* CaMg2As2 (#164): ensemble Monte Carlo (on r²SCAN's valleys corrected by HSE06) electron mobility along the field by Monte Carlo at 600 K 54 cm²/(V s), mean energy of electrons at 100 kV/cm and 600 K 0.117 eV, mean velocity of electrons over their first 50 nm at 100 kV/cm and 600 K 0.48 10⁷ cm/s, drift velocity of electrons at 100 kV/cm and 600 K 0.49 10⁷ cm/s
* YSe3 (#63): r²SCAN, intrinsic part, bands filled at 300 K spin Hall conductivity in r2SCAN 68 ħ/e S/cm, spin Hall conductivity in r2SCAN with the spin along its own flow 111 ħ/e S/cm
* CuZn2InSe4 (#121): HSE06+D3 computed least direct gap 1.59 eV, density 5.65 g/cm³, energy above competing phases 4 meV/atom
* Mg2Zr3O8(10-10) (#186): DFT (r2SCAN) surface energy 1.09 J/m²
* Ca3(BO3)2 (R-3c): DFT (r2SCAN) computed band gap 5.67 eV
* Ba3MgTl (#63): r²SCAN+rVV10 density 4.87 g/cm³, energy above competing phases 23 meV/atom, cohesive energy 2.43 eV/atom, states at Fermi level 0.65 per eV per atom
* TiTa2Mo (#71): the Boltzmann equation for a metal (r²SCAN, scaled by Ziman's formula, with PBEsol's spin-orbit correction) phonon-limited resistivity at 77 K by Ziman's formula 3.67 μΩ cm
* magnesium scandium sulfide thiospinel: DFT (r2SCAN) computed least direct gap 1.99 eV [experiment: band gap = 3.0 eV (powder, 300 K, optical)]
* BaAu2SiS4 (#23): hybrid DFT (HSE06) computed band gap 1.68 eV
* SrCa3V4O12 (#6): r²SCAN+U+rVV10 volume 10.9 Å³ per atom
* TlNb6Te3S5 (#174): r²SCAN+rVV10 density 7.20 g/cm³, energy above competing phases 22 meV/atom, cohesive energy 5.37 eV/atom, states at Fermi level 0.28 per eV per atom
* Zn2Sn2Sb3As (C2): r²SCAN+rVV10 shear modulus 29 GPa, Young's modulus 73 GPa
* Mg4CdSe5 (P3m1): r²SCAN+rVV10 energy of formation -1.31 eV per atom
* ZrSnTe4 (#36): r²SCAN+rVV10 free path beyond which half of the heat is carried at 300 K by the Boltzmann equation in r2SCAN 45.8 nm, share of the heat-carrying phonons' scattering that is by four-phonon collisions at 300 K by the Boltzmann equation in r2SCAN 5.4 %
* ordered In0.2Al0.8As (#44): r²SCAN+rVV10 shear modulus 41 GPa, Young's modulus 104 GPa
* Ca5Al (#62): DFT (r2SCAN) bulk modulus 21 GPa
* Cu2ZnGeSe2S2 (#31): HSE06+D3 computed least direct gap 1.67 eV, density 5.16 g/cm³, energy above competing phases -1 meV/atom [experiment: Cu2ZnGeSe2S2 (alloy, I-4): band gap = 1.69 eV (film, external quantum efficiency edge)]
* Er4Sb3Te (#47): r²SCAN+D4 least plasma energy over polarisations 3.61 eV, ratio of the second-greatest to the greatest of the three principal plasma energies 0.99, share of sunlight that a flat surface absorbs 62 %
* CaTi4O9 (#85): r²SCAN+rVV10 energy of formation -3.31 eV per atom
* zirconium monogermanide (ZrGe) (#62): DFT (r2SCAN) root-mean-square Fermi velocity 4.87 10⁵ m/s, plasma frequency along a 2.29 eV, plasma frequency along b 2.31 eV, plasma frequency along c 2.45 eV
* Sr2Ti3O8 (#12): DFT (r2SCAN) static permittivity 84.0
* Mn3Co3Ga2 (#115): DFT (r2SCAN) largest atomic moment 3.38 μB, magnetisation 0.73 T, size of the spin polarisation at Fermi level 74 %, lead of parallel spins over the best other order -104 meV per magnetic atom
* Mo12NiSi3 (Fm-3): DFT (r2SCAN) volume 14.5 Å³ per atom
* Mg3ZnO4 (Pmn21): Boltzmann equation in r²SCAN share of the lattice thermal conductivity that is tunnelling between modes at 300 K by the Boltzmann equation in r2SCAN 1.27 %, ratio of the best direction's lattice thermal conductivity to the worst's at 300 K by the Boltzmann equation in r2SCAN 1.33, lattice thermal conductivity in its worst direction at 300 K by the Boltzmann equation in r2SCAN 27.03 W/(m K), mean width of the phonons, as a share of their frequency, at 300 K by the Boltzmann equation in r2SCAN 0.63 %, mean lattice thermal conductivity at 300 K by the Boltzmann equation in r2SCAN 30.63 W/(m K)